Computed values

Formula  Space group  System  expt.  Method  Remark  Result
Ba2IrO4  I4/mmm  -1% uniaxial strain along [110]  unstrained Ba2IrO4 (K2NiF4-type layered perovskite, tetragonal, I4/mmm): a = 4.03, c = 13.333 Å  DFT (r2SCAN)  -  lattice constant a 3.999 Å; lattice constant c 13.38 Å; density 8.239 g/cm³; mean distance to the nearest neighbour 2.213 Å; shortest distance from Ba to its first shell of neighbours 2.685 Å; longest distance from Ba to its first shell of neighbours 2.851 Å
Ca3N2  P-3m1  +2.4% biaxial strain in the (10-10) plane  unstrained Ca3N2 (α, anti-bixbyite, Ia-3): band gap 1.55 eV  TPSSh  -  theoretical smallest direct gap 2.365 eV; energy relative to the unstrained cell 2.707 meV/atom; mean in-plane stress, positive in tension 1.203 GPa
MgPtSi  F-43m, No. 216  -  -  HSE12  -  volume 17.3 Å³ per atom
Cd2HgMgS4  Pmm2  -  -  DFT (PBEsol)  without LO-TO splitting  highest zone-center phonon frequency 339 cm⁻¹
1T-ZrTe2  P-3m1, No. 164  +4.5% strain applied along the [1-100] axis  -  r2SCAN+D3(BJ)  -  lowest optical phonon at the zone centre (negative if imaginary) 103.4 cm⁻¹
AuBiO4  I-4  -  -  DFT (r2SCAN)  -  volume 16.0 Å³ per atom
HfZr2GeC4  P3m1, No. 156  -  -  DFT (PBEsol)  without LO-TO splitting  highest zone-center phonon frequency 678 cm⁻¹
Ti2Ni5Pd  I4/mmm, No. 139  -  -  DFT (r2SCAN)  -  volume 12.0 Å³ per atom
Co3PtSi8  Pm-3m, No. 221  -  -  SOGGA  -  density of states within about 0.4 eV of the Fermi level 0.308 states/eV per atom; highest zone-centre vibration of the computed cell 463.3 cm⁻¹
LaRu2Si2N  I4/mmm  -  -  PET-OMat-S (machine-learned potential)  -  volume 16.2 Å³ per atom
RuAl  P2/m, No. 10  -  -  hybrid DFT (HSE06)  -  density of states within about 0.4 eV of the Fermi level 0.617 states/eV per atom
Ga3Al2P2Sb3  R3m  -  -  r2SCAN+D3(BJ)  -  volume 24.9 Å³ per atom